Compound & Symmetry & Method & Result & measured \\
\hline
cubic AlS$_8$V$_4$ & F-43m & HSE06 & volume per atom 18 A^3/atom & - \\
TiAu2 & I4/mmm & PBEsol & unit-cell edge length a 3.414 Å; cell parameter along the c axis 8.466 Å & a = 3.419 Å \\
U3Si & I4/mcm & r2SCAN+rVV10 & enthalpy of formation -0.2 eV/atom & formation enthalpy -105 kJ/mol (at 298 K, by calorimetry) \\
chalcopyrite LiGaTe2 & I-42d & r2SCAN & unit-cell edge length a 6.375 Å; cell parameter along the c axis 11.852 Å & a = 6.338, c = 11.701 Å (chalcopyrite, 300 K, powder XRD) \\